DFT results

r2SCAN+rVV10, harmonic gives type-I clathrate Ge19I4Sb4 (element: Sb) a min. optical phonon freq. at Γ (DFT-r2SCAN, neg. if imag.) of 56 cm^-1, an ω_max(Γ) (r2SCAN, no LO-TO splitting) of 278 cm^-1, a softest cell-doubling zone-boundary phonon in r2SCAN (imaginary frequencies given as negative) of 41 cm^-1, a r2SCAN imaginary soft-mode frequency (most negative value, 0 if none) of 0 cm^-1, a maximum phonon energy ħω_max (r²SCAN) of 280 cm^-1 and a mean vibrational frequency from the r²SCAN functional of 158 cm^-1.
DFT-r2SCAN gives TeO3 in R-3c (remark: without LO-TO splitting) a highest Γ-point phonon frequency of 847 cm^-1.
DFT-r2SCAN gives La3Pt4Zn4 in Immm a mass per unit volume of 10.79 g cm⁻³, an E_compound − E_competing phases of -20 meV atom⁻¹, a cohesive energy of 4.64 eV per atom and a density of states at the Fermi level of 0.49 per eV per atom.
DFT-HSE06 gives RbP4O6Br in P6/mmm a calculated direct band gap of 4.21 eV.
phonons alone in PBEsol, at 300 K gives MgSnY in I4/mmm an electronic mean free path ℓ at room temperature of 11.8 nm.
Experimentally, B2CaO6Sn (R-3) has a volume of 10.96 Å³/atom (diffraction). r2SCAN+rVV10 predicts that B2CaO6Sn in R-3 has a mean atomic volume of 10.9 A^3/atom.
DFT-r2SCAN gives NaSe4Ta2 in Imm2 an E_form of -1.07 eV per atom.
r2SCAN+rVV10 gives Ba2FNiRh in R3m a mean atomic volume of 25.3 A^3/atom.
DFT-PBEsol predicts that Al2CoCu in Cmme has a ratio of the resistivity along the least conductive direction to that along the most conductive of 1.75, a ρ_el-ph (T = 300 K, lowest-resistivity direction) of 14.09 micro-ohm cm and a square-wire resistivity ρ (w = 8 nm, T = 300 K) of 59.8 micro-ohm cm.
isotropic Eliashberg theory in PBEsol gives AgHf3Nb4 in P4/mmm an isotropic Eliashberg T_c of 6.6 K.
Boltzmann equation in r2SCAN predicts that BaIn2Te4 in Cccm (temperature: 300, grain: 50) has an average κ_L at room temperature (BTE, r2SCAN) of 1.25 W/(m K) and a r2SCAN lattice thermal conductivity at room temperature for a grain size of 50 nm of 0.80 W/(m K).
DFT-HSE06 gives CaZn3O4 in I-42m a calculated direct band gap of 3.15 eV and a mass per unit volume of 4.76 g cm⁻³.
DFT-HSE06 gives TlCu3S2 in C2/m a calculated VBM–CBM gap of 1.14 eV.
DFT-HSE06 gives calcium hexafluorotitanate in Fm-3m a calculated direct band gap of 7.06 eV.
r2SCAN+rVV10 gives AsGe3Te2 in R-3m a mass per unit volume of 5.81 g cm⁻³, a cohesive energy of 3.39 eV per atom and a density of states at the Fermi level of 0.094 per eV per atom.
DFT-r2SCAN predicts that Cu3NbPdTe4 in P-43m has a mass per unit volume of 6.72 g cm⁻³, an E_compound − E_competing phases of 125 meV atom⁻¹ and a cohesive energy of 3.71 eV per atom.
DFT-r2SCAN predicts that BeO5Zn4 in I-4 has an effective mass of electrons of 0.28 m_e.
DFT-r2SCAN gives thallium tricyanomethanide in R-3c a high-frequency dielectric constant of 3.34, a min ω_opt(Γ) of 36 cm^-1 and a highest zone-centre vibrational frequency including the LO shift of 2268 cm^-1.
r2SCAN, for the best-conducting or the mean polarisation predicts that RhPdSi in P-62m has a ħω_p of the lowest plasmon (most conductive polarisation or polarisation average) of 17.80 eV.
Boltzmann equation in r2SCAN gives NaCaAs in F-43m (temperature: 300) a lattice thermal conductivity (κ_xx + κ_yy + κ_zz)/3 at room temperature in r2SCAN of 7.4 W/(m K), a minimum over directions of the lattice thermal conductivity κ_l at room temperature from r2SCAN Boltzmann transport of 7.45 W/(m K), a lattice thermal conductivity anisotropy ratio κ_max/κ_min at room temperature (BTE, r2SCAN) of 1.00, an average phonon linewidth-to-frequency ratio at room temperature from the Boltzmann transport equation with r2SCAN of 1.2 % and an off-diagonal share of the lattice thermal conductivity at room temperature from r2SCAN Boltzmann transport of 2 %.
DFT-r2SCAN gives MoNb2Sn in P4_2/mmc an average 700–1350 nm optical absorption per particle volume for a small spherical nanoparticle in water of 3.6 μm² per μm³ and an average 400–700 nm optical absorption per particle volume for a small spherical nanoparticle in water of 9.5 μm² per μm³.
r2SCAN+rVV10 gives MgSe2Tl2 in P-4m2 a calculated VBM–CBM gap of 1.00 eV.
the Bethe-Salpeter equation (on r2SCAN's bands) predicts that scheelite-type strontium molybdate has a BSE binding energy of the lowest singlet exciton of 1.896 eV, an energy of the first bright exciton relative to the lowest singlet exciton of 389 meV, a total oscillator strength of the first bright excitonic transition of 0.27 per nm³, an oscillator strength of the first bright exciton along its strongest polarization direction of 0.8 per nm³ and an exciton singlet–triplet splitting of 266.5 meV.
optB86b-vdW gives BF5Hg3 in P1 a calculated VBM–CBM gap of 1.91 eV.
DFT-r2SCAN gives AsB3Se6 in P31m a net spin moment of 0.00 μ_B/atom.
r2SCAN, of the electrons alone, at long wavelengths gives Li2(NH3)CN2 in P1 a n of 1.559 and a n_max − n_min of 0.256.
r2SCAN, from the optical spectrum gives hafnium tritelluride in C2/m a Drude plasma frequency of 5.01 eV.
r2SCAN+rVV10 gives PtSnS in Pca21 a highest conduction- or valence-band effective mass m* in any direction of 0.76 m_e.
a learned potential, which relaxed it where DFT didn't predicts that GaLiO4Si in I-4 has an average atomic volume at the MLIP-relaxed geometry of 11.68 A^3/atom, a ΔE_f (MLIP-only relaxation) of -2.720 eV per atom and a MLIP E_hull (MLIP-relaxed structure) of 42 meV atom⁻¹.
DFT-r2SCAN gives Ag4InLu in F-43m a mean atomic volume of 19.6 A^3/atom.
DFT-r2SCAN gives AsMgRb in P4/nmm a mean atomic volume of 28.6 A^3/atom.
self-consistent phonons (a learned potential corrected by r2SCAN+rVV10, on DFT's structure as the potential relaxed it when warm) predicts that Cl4LiOTa in C2/m (temperature: 300) has a SCPH lowest static phonon frequency of the superlattice at room temperature with an interatomic potential corrected to the r2SCAN level of 26 cm^-1, a static frequency of the softest cell-doubling mode at room temperature (SCPH, r2SCAN-corrected potential) of 26 cm^-1, a static SCPH frequency of the lowest zone-center optical mode at room temperature using an r2SCAN-corrected MLIP of 47 cm^-1, a static ω of the lowest optical phonon at Γ (if polar, T = 300 K, SCPH, r²SCAN-corrected ML potential) of 47 cm^-1, a SCPH anharmonicity parameter σ at room temperature with quantum nuclear motion, using an interatomic potential corrected to the r2SCAN level of 0.32 and a volume at room temperature from SCPH with an r2SCAN-corrected machine-learned potential of 21.16 A^3/atom.